DFT (PBEsol) gives rhombohedral AlB3N3P in R3m, rhombohedral (remark: without LO-TO splitting) a top optical phonon of 1145 cm-1.
rVV10 gives triclinic Si3GeTe4I4 in P1, triclinic ((010)-plane biaxial strain: -1.5%) (remark: without LO-TO splitting) a top optical phonon of 454 cm-1.
PET-OMAD-S+D3(BJ) (machine-learned potential) gives 3R-MoSe2 (remark: without LO-TO splitting) a top optical phonon of 354 cm-1. Measurements on MoSe2 (2H, P63/mmc) find a highest zone-centre phonon of 353 cm⁻¹ (few layers, film, 2 layers, 300 K, confocal Raman).
DFT (PBEsol) gives L12 PtAu3 (remark: without LO-TO splitting) a top optical phonon of 163 cm-1.
DFT (PBEsol) gives rhombohedral ordered Ga0.75Al0.25N in R3m, rhombohedral (under uniaxial strain of +1.6% in the [11-20] direction, other dimensions fixed) (remark: without LO-TO splitting) a top optical phonon of 752 cm-1.
r2SCAN+D3(BJ)-ATM gives orthorhombic Cs2PdS2 in Immm, orthorhombic (remark: without LO-TO splitting) a top optical phonon of 314 cm-1.
DFT (PBEsol) gives MnCdZnO3 in P-3m1 (on the lattice of MgCdZnO3) (remark: without LO-TO splitting) a top optical phonon of 489 cm-1.
DFT (PBEsol) predicts that rhombohedral Al4BSb5 in R3m, rhombohedral (remark: without LO-TO splitting) has a top optical phonon of 543 cm-1.
PET-OMAD-S (machine-learned potential) gives tetragonal LiAgSc2Te4 in I-4, tetragonal (remark: without LO-TO splitting) a top optical phonon of 298 cm-1.
DFT (PBEsol) gives orthorhombic Cu3TaS2Te2 in Cmm2, orthorhombic (under uniaxial strain of +3% in the [010] direction, other dimensions fixed) (remark: without LO-TO splitting) a top optical phonon of 404 cm-1.
DFT (PBEsol) gives cubic Sr3GeO5 in P-43m, cubic (remark: without LO-TO splitting) a top optical phonon of 734 cm-1.
DFT (PBEsol) predicts that Sr2Ag2AsPO8 in Amm2 (+2% uniaxial strain along [010]) (remark: without LO-TO splitting) has a top optical phonon of 977 cm-1.
HISS gives Cu3PSe4 in P-43m (remark: without LO-TO splitting) a top optical phonon of 408 cm-1.
hybrid DFT (HSE06) predicts that GdRhH6 in R-3m (remark: without LO-TO splitting) has a top optical phonon of 2066 cm-1.
PET-OMat-S (machine-learned potential) gives tetragonal CaMgZn2Al in I-4m2, tetragonal ((001)-plane biaxial strain: +0.75%) (remark: without LO-TO splitting) a top optical phonon of 261 cm-1.
hybrid DFT (HSE06) gives trigonal Pb2Zn2S3Se in P3m1, trigonal (remark: without LO-TO splitting) a top optical phonon of 308 cm-1.
PET-MAD-S 1.6 (machine-learned potential) gives rhombohedral CsScO2 in R-3m, rhombohedral (remark: without LO-TO splitting) a top optical phonon of 489 cm-1.
hybrid DFT (HSE06) gives tetragonal HfPdGe2 in P4/mmm, tetragonal (remark: without LO-TO splitting) a top optical phonon of 210 cm-1.
DFT (r2SCAN) gives Cd2Zn6S5Se3 in P3m1 (remark: without LO-TO splitting) a top optical phonon of 339 cm-1.
r2SCAN+rVV10 predicts that monoclinic SrIn2I4 in C2/m, monoclinic ((010)-plane biaxial strain: -1.6%) (remark: without LO-TO splitting) has a top optical phonon of 139 cm-1.
hybrid DFT (HSE06) predicts that ZrPtZn in P-62m (remark: without LO-TO splitting) has a top optical phonon of 216 cm-1.
DFT (PBEsol) gives cubic CaZn in Pm-3m, cubic (remark: without LO-TO splitting) a top optical phonon of 166 cm-1.
DFT (PBEsol) gives hexagonal Mg6PtGa2 in P-62m, hexagonal (remark: without LO-TO splitting) a top optical phonon of 282 cm-1.
DFT (LDA) predicts that rhombohedral Cu2SnBr6 in R-3, rhombohedral (8 GPa) (remark: without LO-TO splitting) has a top optical phonon of 228 cm-1.
PET-OMat-S (machine-learned potential) predicts that trigonal BaCaZn2Cd2 in P-3m1, trigonal (remark: without LO-TO splitting) has a top optical phonon of 155 cm-1.
PET-MAD-S 1.6 (machine-learned potential) predicts that hexagonal Zr3Ir2CuAl3 in P-62m, hexagonal (remark: without LO-TO splitting) has a top optical phonon of 308 cm-1.
MACE-MPA-0+D3(BJ) (machine-learned potential) predicts that tetragonal AgH4WNS4 in I-4, tetragonal (remark: without LO-TO splitting) has a top optical phonon of 3221 cm-1.
DFT (r2SCAN) predicts that trigonal CuAu2NiIn in P3m1, trigonal (constrained to the CuAu2AgIn lattice) (remark: without LO-TO splitting) has a top optical phonon of 182 cm-1.
MACE-MPA-0 (machine-learned potential) predicts that tetragonal TaVRu2 in P4/mmm, tetragonal (constrained to the ZrVRu2 lattice) (remark: without LO-TO splitting) has a top optical phonon of 177 cm-1.
DFT (PBEsol) gives TeO2 in C2 (remark: without LO-TO splitting) a top optical phonon of 713 cm-1. In the lab, TeO2 (alpha-TeO2 tetragonal, P41212) shows a highest zone-centre phonon of 784 cm⁻¹ (single crystal, polarized Raman).
hybrid DFT (HSE06) gives trigonal LiSrCuF6 in P312, trigonal (remark: without LO-TO splitting) a top optical phonon of 525 cm-1.
SevenNet-l3i5 (machine-learned potential) predicts that orthorhombic WMoIrNi in Pmmm, orthorhombic (remark: without LO-TO splitting) has a top optical phonon of 202 cm-1.